DFT results

## Pd6NiAu in P4/mmm, spins ferromagnetic
mBEEF results
remark: doubtful: it includes the strain energy of another functional's geometry
formation enthalpy: 0.0 eV/atom

## PtPd2Y3Li3Si3 in No. 44
B3LYP results
theoretical band gap: 1.3 eV

## antiperovskite Ba3SnO in Pm-3m
r2SCAN results
mean atomic volume: 33 Å³/atom
measured: volume 32.34 Å³/atom (diffraction)

## strontium zinc oxide (SrZnO2) in No. 166, +2% biaxial strain parallel to (10-10)
MACE-MPA-0 (machine-learned potential) results
E_strained − E_unstrained: 6.090 meV/atom
⟨σ∥⟩ (tension positive): 2.480 GPa

## C29H23OP in No. 9, at 1 gigapascals
r2SCAN+D3(BJ) results
frequency of the lowest Γ-point optical mode (negative values denote imaginary frequencies): 34.19 cm-1

## Ge3SeTe2 in No. 59, +1.2% [100] uniaxial strain
r2SCAN results
mean atomic volume: 26 Å³/atom

## Ba6ScPbO2 in I4/mmm
PBEsol results
mean atomic volume: 32 Å³/atom

## double perovskite AlSr2SbO6
GW (G0W0@PBE) results
theoretical band gap: 4.3 eV

## GaAl3P3Bi in No. 160
LDA results
mean atomic volume: 22 Å³/atom

## Ir3Sc4 in No. 166, -0.5% [11-20] uniaxial strain
HSE06 results
mean atomic volume: 19 Å³/atom

## Bi2TeO6 in Cmce, -3% biaxial strain in the (100) plane
GAM results
E_strained − E_unstrained: 19.17 meV/atom
⟨σ∥⟩ (tension positive): -7.091 GPa

## HfSe3 in P21/m, -3% biaxial strain in the (001) plane, other dimensions held
rev-vdW-DF2 results
D(E) averaged from about 0.2 eV below to about 0.2 eV above EF: 0.234 states/eV per atom
E_strained − E_unstrained: 17.42 meV/atom
⟨σ∥⟩ (tension positive): -4.127 GPa

## KInS2 in Pccn, on the lattice of AgInS2
r2SCAN results
average nearest-neighbor distance ⟨dNN⟩: 2.662 Å
average of the 4 shortest interatomic distances from the K site: 3.115 Å

## LiSb3O4Br2 in Amm2
SevenNet-l3i5+D3(BJ) (machine-learned potential) results
mean atomic volume: 17 Å³/atom

## ZnHgMg2S4 in No. 156
PBEsol results
CBM effective mass: 0.17 mₑ

## Heusler SnCo2Mn, +3% [110] uniaxial strain
r2SCAN results
theoretical band gap: 0.0 eV